Simulation summary

Crystal & Symmetry & System & Functional & Calculated minimum vertical band gap [eV] & experimental value \\
\hline
TaNbO5 & Pm & +2% uniaxial strain along [100], other dimensions held & HSE06@PBE & 4.456 & - \\
rhombohedral MoS$_{2}$ & - & at 0.5 GPa & DFT (LDA) & 1.781 & - \\
ordered Mg$_{0.375}$Cd$_{0.625}$Te & Amm2, orthorhombic & Amm2 order with 54% unlike pairs & HSE06@PBE & 1.857 & - \\
LaYO3 & P3m1 & - & GW (G₀W₀@PBEsol) & 6.139 & - \\
GaAlSe3 & C2/m & - & HSE06@PBE & 0.878 & - \\
KTaO3 & Pm-3m & +1.6% biaxial strain in the (111) plane & revPBE & 2.691 & unstrained KTaO3 (Pm-3m): smallest direct gap = 4.35 eV (single crystal, spectroscopic ellipsometry) \\
Al2InGaO6 & P-3m1 & +2.25% uniaxial strain along [0001], other dimensions held & DFT (LDA) & 2.826 & - \\
SnGe$_{2}$N$_{4}$ & R3m, rhombohedral & +1.2% shear strain between [1-100] and [11-20] & DFT (PBEsol) & 0.987 & - \\
type-VIII clathrate Si & - & at 1.5 GPa & PBE0@PBE & 2.643 & Si (phase not stated) at ambient pressure: smallest direct gap = 3.4 eV (4 K) \\
Mg2SSe & P-4m2 & +1.6% uniaxial strain along [001] & GW (G₀W₀@PBE) & 4.236 & - \\
GaTe & - & free-standing 2D crystal, on the lattice of GaSe & HSE06@PBE & 2.955 & - \\
ordered Mg$_{0.5}$Zn$_{0.5}$O & P$\bar{4}$m2, tetragonal & at 8 GPa & AM05 & 2.176 & Mg0.5Zn0.5O (alloy, P63mc): band gap = 4.5 eV (film) \\
perovskite-type RbNbO3 & Amm2 & +1.2% uniaxial strain along [001] & PBE0 & 5.245 & - \\
SnMg$_{2}$SiN$_{4}$ & I$\bar{4}$, tetragonal & +1.5% uniaxial strain along [100], other dimensions held & DFT (LDA) & 2.473 & - \\
ordered Si$_{0.25}$Ge$_{0.75}$O$_{2}$ & C2/m, monoclinic & - & HSEsol & 3.677 & - \\
ZrGeSiO$_{6}$ & P2, monoclinic & on the lattice of TiGeSiO6 & hybrid DFT (HSE06) & 6.636 & - \\
Os$_{2}$P$_{2}$NCl & Pc, monoclinic & - & PW91 & 0.514 & - \\
TiSc$_{2}$O$_{5}$ & Cmc2$_{1}$, orthorhombic & - & DFT (r2SCAN) & 3.735 & - \\
ordered Ge$_{1.5}$Si$_{1.5}$N$_{4}$ & P$\bar{6}$, hexagonal & +3% uniaxial strain along [1-100], other dimensions held & hybrid DFT (HSE06) & 4.263 & - \\
ordered GaTe$_{0.25}$Se$_{0.75}$ & P2/m, monoclinic & - & PBE0@PBE & 2.082 & - \\
Sn$_{2}$GeSiO$_{8}$ & I$\bar{4}$, tetragonal & - & HSE06@PBE & 3.460 & - \\
PTaF8 & Cmmm & at 1.5 GPa & PBE0@PBE & 4.735 & - \\
CdS2 & Pa-3 & on the lattice of ZnS2 & DFT (PBE) & 1.361 & - \\
SnZnSe2 & P-6m2 & - & HSEsol & 0.824 & - \\